DFT-LDA run on LaCu2BiO2S2 [P4mm] finished: V/N = 16 Å³/atom
r²SCAN run on B2AsN [P-4m2], +0.5% biaxial strain in the (001) plane finished: V/N = 10 Å³/atom
HSE run on WRu2Cu [Ama2] finished: V/N = 13 Å³/atom
GGA-PBEsol run on Fe2CoPd2Ni [P4mm] finished: V/N = 12 Å³/atom
rVV10 run on HfPtS3Te [P3m1] finished: V/N = 23 Å³/atom
r²SCAN run on ScAgZn2 [Fm-3m] finished: V/N = 16 Å³/atom
HISS+SOC run on 2H-BaNiO3, -3% uniaxial strain along [0001] finished: V/N = 13 Å³/atom; vs expt.: unstrained BaNiO3 (P63/mmc): volume = 13.20 Å³/atom (diffraction)
HSE run on TiN [R3m] finished: V/N = 9 Å³/atom; vs expt.: TiN (Fm-3m): volume = 9.51 Å³/atom (diffraction)
r²SCAN+D3(BJ) run on C5H3ClN2O2 [P1] finished: V/N = 11 Å³/atom; vs expt.: volume = 11.50 Å³/atom (100 K, diffraction)
r²SCAN run on BaCa5Si2O2 [Imm2] finished: V/N = 23 Å³/atom
HISS run on Pb2SnSSe2 [P-3m1] finished: V/N = 28 Å³/atom
GGA-PBEsol run on Ba4Mg3ZnGe4 [I-42m] finished: V/N = 27 Å³/atom
r²SCAN+rVV10+SOC run on Cs4Au2BiSb [Amm2] finished: V/N = 41 Å³/atom
HSE run on Mo2RuIr5Al4 [I4/mmm], -1.6% uniaxial strain along [100] finished: V/N = 14 Å³/atom
MACE-MPA-0 (machine-learned potential) run on Ba2FeGa [R3m] finished: V/N = 40 Å³/atom
r²SCAN+D3(BJ)-ATM run on ZnHOF [Pmn2_1] finished: V/N = 9 Å³/atom; vs expt.: ZnHOF (Pnma): volume = 9.38 Å³/atom (diffraction)
GGA-PBEsol run on Ca3Bi2 [R-3] finished: V/N = 33 Å³/atom
HSE run on triclinic CuWO4 [P-1] (remark: not the ground state) finished: V/N = 11 Å³/atom; vs expt.: volume = 11.02 Å³/atom (diffraction)
PET-MAD-S 1.6 (machine-learned potential) run on BaMgBiF [P4/nmm], +2% biaxial strain in the (001) plane finished: V/N = 27 Å³/atom
optB88-vdW run on BaAg2TiF8 [P2/m] finished: V/N = 16 Å³/atom
r²SCAN+D3(BJ) run on WTi2S5Te [P3m1] finished: V/N = 20 Å³/atom
MACE-MPA-0 (machine-learned potential) run on D022 MoNi3 [I4/mmm] finished: V/N = 12 Å³/atom; vs expt.: MoNi3 (Pmmn): volume = 11.90 Å³/atom (diffraction)
r²SCAN run on Sc3HfZr2Ni6 [C2/m], +2% biaxial strain in the (001) plane finished: V/N = 16 Å³/atom
r²SCAN run on ordered PbS0.8Se0.2 [I4/mmm] finished: V/N = 27 Å³/atom
GGA-PBEsol run on NbAuAl2 [P4/mmm], +1% biaxial strain in the (100) plane finished: V/N = 16 Å³/atom
GGA-PBEsol run on SrAg5Cd [I-4m2] finished: V/N = 20 Å³/atom
vdW-DF3-opt1 run on Zr2AlC [R-3m] finished: V/N = 17 Å³/atom
GGA-PBEsol run on ordered Sc0.5Ga0.5N [R-3m], -2% uniaxial strain along [0001] finished: V/N = 10 Å³/atom
HSE run on rutile VO2 [P42/mnm] finished: V/N = 10 Å³/atom; vs expt.: volume = 9.77 Å³/atom (diffraction)
SevenNet-l3i5 (machine-learned potential) run on LaBiSc2O6 [R3] finished: V/N = 14 Å³/atom
r²SCAN+D3(BJ) run on 3R-MoS2, +1.5% uniaxial strain along [11-20] finished: V/N = 18 Å³/atom; vs expt.: unstrained MoS2 (R3m): volume = 17.61 Å³/atom (diffraction)
PET-OMAD-S (machine-learned potential) run on In3Ga2Al2Sb7 [I-4m2] finished: V/N = 31 Å³/atom